Formula  Symmetry  Case  experimental value  Functional  Remark  Result
InGaScAlO₆  Cm  +1.5% biaxial strain in (001), no Poisson relaxation  -  MACE-MPA-0 (machine-learned potential)  -  energy relative to the unstrained cell 5.519 meV/atom; mean in-plane stress, positive in tension 4.656 GPa
Ta₃VC₄  C2/m  C2/m-ordered  -  LAK  doubtful: it includes the strain energy of another functional's geometry  energy relative to the P21/m order -5.845 meV/atom
PbHfO₂S  P4/mmm  under 12 GPa  -  optB86b-vdW  -  volume 15.9 Å³ per atom
Li₃PS₄  I4̄2m  under 2.5 GPa  -  PBEsol  without LO-TO splitting  highest zone-center phonon 543 cm⁻¹
Ca₂Ag₃Ga₃  Pm  -  -  PBEsol  doubtful: it includes the strain energy of another functional's geometry  formation energy -0.30 eV per atom
Nb₃ZrN₄  C2/m  -  -  r²SCAN  -  density of states within about 0.2 eV of the Fermi level 0.304 states/eV per atom
HoBi  Fm-3m  +3% shear strain between [110] and [001]  -  PBEsol  doubtful  density of states within about 0.2 eV of the Fermi level 1.898 states/eV per atom; mean Fermi velocity 1.413 10⁵ m/s; spin polarisation near the Fermi level -79.30 %; energy relative to the unstrained cell -10.40 meV/atom
alpha-GeTe  -  -  GeTe (Fm-3m): volume 26.81 Å³/atom (diffraction)  r2SCAN+rVV10  -  volume 27.1 Å³ per atom